Compound  Space group  Case  Method  Remark  Volume [Å³ per atom]  measured
orthorhombic Ti$_{6}$Cd$_{2}$Cu  Fmmm, #69  -  HSE  -  17.4  -
monoclinic HfSn$_{2}$S$_{4}$Se$_{2}$  Cm, #8  -  rVV10  -  24.8  -
TaIrPtZn  I-4m2  -  GGA-PBEsol  -  14.8  -
tetragonal Cd$_{4}$SnTe$_{5}$  I4/mmm, #139  -  TM  -  27.8  -
rhombohedral ZrSe$_{2}$ (zirconium(IV) selenide)  R-3m, #166  -  rVV10  -  26.4  -
Ca3In2Ge  Cmmm  -  rev-vdW-DF2  -  26.7  -
tetragonal GaBP$_{2}$  P-4m2, #115  uniaxially strained by +0.5% along [001]  r²SCAN  -  15.7  -
tetragonal B$_{3}$N$_{2}$P  I-4m2, #119  (110) plane strained biaxially by +1.5%  r²SCAN  -  7.8  -
Li2CaOSe  P4/mmm  -  BLYP  -  16.1  -
tetragonal PdFe$_{8}$  I4/mmm, #139  -  HSE  -  12.7  -
monoclinic V$_{3}$GaO$_{8}$  Cm, #8  uniaxially strained by -2.4% along [010]  SevenNet-l3i5 (machine-learned potential)  -  11.8  -
ScFe  Pm-3m  -  r²SCAN  doubtful  17.0  -
monoclinic CuAl$_{3}$  P2$_{1}$/m, #11  -  DFT-LDA  -  14.4  -
PbSc2RuO6  R3  -  r²SCAN  -  12.7  -
hexagonal CsBeSb  P-6m2, #187  -  r²SCAN  -  32.3  -
Ir2In2B  C2/m  -  MACE-MPA-0 (machine-learned potential)  -  16.2  -
monoclinic Bi$_{4}$Se$_{3}$STe$_{2}$  Pm, #6  -  HSE06+D3(BJ)  -  28.5  -
O3-LiMoO$_{2}$  -  at 2 gigapascals  vdW-DF3-opt1  -  8.8  -
trigonal Zn$_{2}$Al$_{2}$Se$_{5}$  P-3m1, #164  -  HSE06+D3  -  22.4  -
WTiCN  R3m  at 7.5 GPa  optB88-vdW  -  10.0  -
tetragonal Sr$_{2}$CaRuS$_{6}$  I4/m, #87  -  r²SCAN  -  22.3  -
trigonal BaLa$_{2}$Se$_{3}$  P-3m1, #164  -  GGA-PBEsol  -  29.4  -
rhombohedral Sr$_{7}$CaAs$_{4}$  R3m, #160  -  optB88-vdW  -  42.5  -
monoclinic SbS$_{2}$  C2/m, #12  -  PET-OMat-S+D3(BJ) (machine-learned potential)  -  22.4  -
cubic TaPt$_{3}$  Pm-3m, #221  -  GGA-PBEsol  -  15.4  TaPt3 (Pmmn): volume = 15.39 Å³/atom (diffraction)
3R graphite (carbon)  -  at 4 gigapascals  vdW-DF3-opt1  -  8.0  C (R-3m) at ambient pressure: volume = 8.74 Å³/atom (diffraction)
orthorhombic In$_{3}$P$_{2}$As  C222, #21  -  r²SCAN  -  26.6  -
Sr2ZnWO6  I4/m  -  HISS+SOC  -  12.3  Sr2ZnWO6 (Fm-3m): volume = 12.59 Å³/atom (diffraction)
tetragonal Pb$_{5}$SSe$_{3}$Te  I4mm, #107  uniaxially strained by -2.25% along [001]  PET-OMat-S (machine-learned potential)  -  30.3  -
hexagonal YRu$_{2}$Ga$_{3}$  P6/mmm, #191  -  GGA-PBEsol  -  16.7  -
rhombohedral MgZnO$_{2}$  R3m, #160  at 6 gigapascals  r²SCAN  -  11.4  -
tetragonal Na$_{2}$TlPS$_{4}$  I-42m, #121  -  DFT-LDA  -  23.1  -